With r²SCAN+rVV10, we obtain for C5H10N2NiO8 in P-1 (at 2 GPa) a cell length a of 5.911 angstrom, a b-axis lattice constant of 7.203 angstrom, a unit-cell parameter c of 10.71 angstrom, a theoretical density of 2.151 g/cc, an average nearest-neighbor distance of 1.136 angstrom and a shortest Ni nearest-neighbour distance of 1.985 angstrom. Experimentally, C5H10N2NiO8 (P-1) has a = 6.109, b = 7.691, c = 10.741 Å (single crystal, 200 K, single-crystal X-ray diffraction, on the paper's own axes).